Simulation summary

| Crystal | Symmetry | Case | Method | Remark | Result | observed |
|---|---|---|---|---|---|---|
| β-FeP4 | - | - | PET-OMat-S (machine-learned potential) | - | average volume per atom 14.5 Å^3/atom | volume = 14.55 Å³/atom (diffraction) |
| S phase (MgCuAl2) | - | (001) facet, 7.1 Å thin film | GGA-PBEsol | - | surface energy 1.58 J m-2 | - |
| Ga4Se3S | Cm | two-dimensional (2D) nanosheet, 4 monolayers | r2SCAN+D3(BJ) | doubtful | electron effective mass m* 0.35 m_e | - |
| (11-20)-oriented Al2NP surface | P3m1 | 3.5 Å thin film | GGA-PBE | - | average nearest-neighbour interatomic distance 1.918 angstrom; vertical distance between the film's topmost and bottommost nuclei 2.774 angstrom; shortest interatomic contact 1.785 angstrom | - |
| IrRh2Al3 | P-3m1 | - | GGA-PBEsol | doubtful: it includes the strain energy of another functional's geometry | alloy formation enthalpy from the Pm-3m parent compounds IrAl and RhAl -2.125 meV/atom | - |
| Pt2Se3Te | P-3m1 | neutral interstitial selenium (Se_i), 36-atom supercell, elemental reference states | PET-OMAD-S (machine-learned potential) | doubtful: it includes the strain energy of another functional's geometry | defect formation enthalpy ΔH_f 1.88 eV | - |
| Sn4Ge3 | C2/m | - | LDA (VWN) | - | density of electronic states g(E) within roughly 0.2 eV on either side of the Fermi level 0.459 states/eV per atom | - |
| rutile GeO2 | P42/mnm | neutral Li interstitial, 24-atom cell, O-rich | RPBE | doubtful: it includes the strain energy of another functional's geometry | defect formation enthalpy ΔH_f 0.74 eV | - |
| (11-20)-oriented Al3NPAs surface | P3m1 | 3.7 Å thin film | DFT-LDA | - | CBM depth below vacuum 4.12 eV | - |
| CdHgZnTe3 | Imm2 | - | PET-OMat-S (machine-learned potential) | - | lowest optical phonon frequency at Γ (imaginary shown as negative) 26.31 cm-1 | - |
| AlB2-type NbB2 | P6/mmm | Zr substituting for Nb, 1 in 8 | AM05 | - | density of electronic states g(E) within roughly 0.4 eV on either side of the Fermi level 0.311 states/eV per atom | - |
| SnSi3 | P-4m2 | substitutional arsenic impurity at the silicon site (AsSi) (next to 2 Si and 2 Sn), 1 in every 24 substituted | GGA-PBEsol | doubtful: it includes the strain energy of another functional's geometry | substitutional energy 0.28 eV | - |
| (001)-oriented CrMnAlSb surface | P21 | 5.0 Å thin film | r2SCAN+rVV10 | doubtful: it includes the strain energy of another functional's geometry | surface energy 0.72 J m-2 | - |
| SnGeSe2 | Pmc21 | sheet, 1 layer | HSE06@PBE | doubtful | CBM depth below vacuum 3.46 eV | - |
| ThCr2Si2-type BaRh2As2 | I4/mmm | - | PET-OMAD-S (machine-learned potential) | - | average volume per atom 20.8 Å^3/atom | - |
| Al2PAs | Pmn21 | - | PET-OMat-S (machine-learned potential) | - | average volume per atom 22.1 Å^3/atom | - |